Calculated properties

With PBEsol+DMFT, we obtain for TaFeIrAl (F$\bar{4}$3m) a theoretical energy band gap of 0.00 eV.
Experimentally, LaNbO4 (C2/c) has an optical gap of 4.35 eV (from a fit that allows for excitons, at an unstated temperature, by diffuse reflectance, on a powder). With r²SCAN+SOC, we obtain for tetragonal LaNbO$_4$ (+0.8% biaxial strain parallel to (001)) a theoretical energy band gap of 4.63 eV.
With LDA+SOC, we obtain for LiCaP (P$\bar{6}$m2) (constrained to the LiSrP lattice) a theoretical energy band gap of 0.35 eV.
With HSE06, we obtain for CsAsTe$_2$ (R3m) a theoretical energy band gap of 1.17 eV.
Calculations on Cr$_2$AlB (P6$_3$/mmc) (-1.6% axial strain in the [11$\bar{2}$0] direction) with HSE06 yield a theoretical energy band gap of 0.00 eV.
Calculations on ordered La$_2$GaSi$_{0.5}$Ge$_{2.5}$ (C2) with HSE06 yield a theoretical energy band gap of 0.00 eV.
Calculations on Mg2CrSO8 (Amm2) with DD-r²SCANH yield a theoretical energy band gap of 5.23 eV.
With LDA, we obtain for Ba2Ca2Au4As3P (Cm) a theoretical energy band gap of 0.00 eV.
With r2SCAN, we obtain for KSe (Immm) a theoretical energy band gap of 1.26 eV.
Calculations on ordered In$_{0.2}$Ga$_{0.8}$Sb$_{0.4}$As$_{0.6}$ (R3m) with LDA yield a theoretical energy band gap of 0.00 eV.
As measured, In0.5Ga0.5P (phase not stated) has a band gap of 1.8 eV. With PBEsol, we obtain for ordered In$_{0.5}$Ga$_{0.5}$P (P3m1) a theoretical energy band gap of 0.61 eV.
Calculations on Ru$_2$PtNi (Cmmm) (+2.4% biaxial strain parallel to (100)) with HSE06 yield a theoretical energy band gap of 0.00 eV.
Calculations on RbAu$_3$Si (R3m) with HSE06 yield a theoretical energy band gap of 0.26 eV.
With OFR2, we obtain for AlZrCN (R3m) a theoretical energy band gap of 0.00 eV.
Calculations on BeCd$_4$SeTe$_4$ (R3m) with PBEsol yield a theoretical energy band gap of 0.58 eV.
With evGW0@PBEsol, we obtain for SnPS$_3$ (R$\bar{3}$) (-1% axial strain in the [11$\bar{2}$0] direction) a theoretical energy band gap of 2.26 eV.
With HSE06, we obtain for delafossite CuInO$_2$ (R$\bar{3}$m) (-0.5% axial strain in the [0001] direction) a theoretical energy band gap of 1.71 eV.
Calculations on ScTi$_2$RuN (I4/mcm) with rSCAN yield a theoretical energy band gap of 0.00 eV.
Calculations on ordered Cs$_{0.75}$Rb$_{0.25}$Au (Pm$\bar{3}$m) with B3PW91 yield a theoretical energy band gap of 2.89 eV.
With r2SCAN, we obtain for Sn2PbSi (P-6m2) (-2% uniaxial strain along [0001]) a theoretical energy band gap of 0.00 eV.
With PBEsol+U, we obtain for CuCd2GaSe4 (I-4) (-2.4% biaxial strain in the (110) plane) a theoretical energy band gap of 0.42 eV.
Calculations on PdMgSn (F-43m) with HSE06 yield a theoretical energy band gap of 0.00 eV.
Calculations on NbPdSi (P63/mmc) with r2SCAN yield a theoretical energy band gap of 0.00 eV.
Calculations on Si$_3$GeSn$_2$ (P3m1) (-1.5% biaxial strain parallel to (0001)) with HSE06 yield a theoretical energy band gap of 0.62 eV.
Calculations on AgCuAl2O4 (P-6m2) (-3.6% biaxial strain in the (0001) plane) with r2SCAN yield a theoretical energy band gap of 1.17 eV.
With LDA, we obtain for Rb$_2$CuAuC$_4$ (Pmmm) (under 1.5 GPa) (remark: doubtful: it relaxed to a cell whose proportions differ from the given one's by over 8%) a theoretical energy band gap of 1.30 eV.
Calculations on AgHg$_2$InS$_4$ (I$\bar{4}$2m) (+3% strain along [001], no Poisson relaxation) with r2SCAN yield a theoretical energy band gap of 0.24 eV.
With LDA (VWN), we obtain for Zr$_2$AlN (C2/m) a theoretical energy band gap of 0.00 eV.
With HSE06, we obtain for ordered Cd$_{0.5}$Hg$_{0.5}$Se (I$\bar{4}$2d) a theoretical energy band gap of 0.65 eV.
With B1WC, we obtain for InGaAlN$_3$ (P3m1) ((11$\bar{2}$0)-plane biaxial strain: -3%, cell clamped out of plane) a theoretical energy band gap of 2.12 eV.
Calculations on K2NiF4-type Ba$_2$SnO$_4$ (+1% axial strain in the [001] direction) with HSE06 yield a theoretical energy band gap of 4.39 eV.
Measurements on unstrained GaP0.5As0.5 (alloy, F-43m) find a band gap of 2.0 eV (300 K). Calculations on ordered GaP$_{0.5}$As$_{0.5}$ (P3m1) (shear strain of +3.38% between the [11$\bar{2}$0] and [1$\bar{1}$00] directions) with vdW-DF-C09 yield a theoretical energy band gap of 0.67 eV.